At the HSE06 hybrid DFT level, trigonal Cd2Zn6S5Se3 [P3m1] shows a computed largest gap near E_F of 1.869 eV and a computed energy gap between occupied and unoccupied states of 1.869 eV.
According to HISS, hexagonal Ca3AuSn3Ge2(10-10) [P-62m] (19.6-Å-thick slab) has an electronic DOS in a window of about ±0.2 eV centered on the Fermi energy of 0.297 states/eV per atom.
At the vdW-DF2 level, rhombohedral AcCuF6 [R-3m] (remark: doubtful) shows a directional harmonic mean hole mass ⟨1/m_h*⟩⁻¹ of 1.639 m_0.
At the HSE06 hybrid DFT level, tetragonal Ti4CrN5(001) [I4/mmm] (10.4-Å-thick slab) (remark: not the ground state) shows a magnetic moment per atom of 0.26 μ_B/atom.
According to HSE06 hybrid DFT, triclinic Ag3Hg2In3Te2Se6 [P1] has a computed bandgap of 0.56 eV.
According to r2SCAN+rVV10, neutral manganese on the antimony site in orthorhombic MnSnSb2O8 [Cmmm] (24-site supercell) (remark: not the ground state) has an electronic DOS in a window of about ±0.4 eV centered on the Fermi energy of 0.145 states/eV per atom, a spin polarization near the Fermi level of 99.24 %, a total magnetic moment per cell of 12 μ_B and a largest on-site spin moment of 3.948 μ_B.
At the HSEsol level, a (11-20) slab of ordered Hg0.5Zn0.5S (about 8 Å thick, orientation given in the ordered crystal's axes, with selenium in place of the outermost sulfur) shows an electron affinity (EA) of 4.06 eV.
According to HSE06 hybrid DFT, a neutral Cu interstitial in Ca4N2ClI [R-3m] (32-atom cell) has a computed largest gap near E_F of 2.939 eV and a computed energy gap between occupied and unoccupied states of 0.000 eV.
At the r2SCAN+D3(BJ) level, Se substituting for Te (site 2 of 4) in W3VS4Te4 [P3m1] (1 in 16) shows an a-axis length of 3.334 angstrom, a c-axis lattice parameter of 26.43 angstrom, a doped-site bond distance d_avg, averaged over the 3 nearest neighbours of 2.446 angstrom and a relative change in volume per atom of -0.554 %.
At the mBEEF level, Mn substituting for Ti (site 1 of 2) in Zr2Ti4NbN7 [Immm] (25% Mn) shows an electronic DOS in a window of about ±0.4 eV centered on the Fermi energy of 0.373 states/eV per atom, a spin polarization near the Fermi level of 1.15 %, a total magnetic moment per cell of 4.244 μ_B and a largest on-site spin moment of 4.165 μ_B.
At the HSE06 hybrid DFT level, hexagonal CaAuSb(10-10) [P63mc] (8.1-Å-thick slab) shows a computed lowest direct bandgap of 0.898 eV.
According to DFT (PBEsol), phosphorus-site selenium in orthorhombic BaInP [Pnma] (1/8 substitution) has a substitution energy E_sub of -0.71 eV.
At the r2SCAN meta-GGA level, orthorhombic ScPt2Si [Cmcm] shows an average volume per atom of 15.9 Å³ per atom.
At the HSE06+D3(BJ) level, indium-site scandium (site 1 of 2) in ε-InSe (1/16 substitution) shows a computed largest gap near E_F of 0.963 eV and a computed energy gap between occupied and unoccupied states of 0.963 eV. Measurements on undoped InSe (P-6m2) find a band gap of 1.31 eV (4 K, near-band-edge photoluminescence peak).
At the r2SCAN meta-GGA level, zinc-site nickel in chalcopyrite ZnSnP2 [I-42d] (1/8 substitution) (remark: doubtful: the moment doesn't fit the electron count, so bands are partly filled on this k-mesh) shows a computed largest gap near E_F of 0.708 eV and a computed energy gap between occupied and unoccupied states of 0.000 eV. Experiment gives undoped ZnSnP2 (I-42d) a band gap of 1.45 eV (298 K).
According to HSE06 hybrid DFT, neutral aluminum on the gallium site (site 2 of 3) in orthorhombic Ga3Al3PSb5 [Pmm2] (24-site supercell) has a computed largest gap near E_F of 1.067 eV and a computed energy gap between occupied and unoccupied states of 1.067 eV.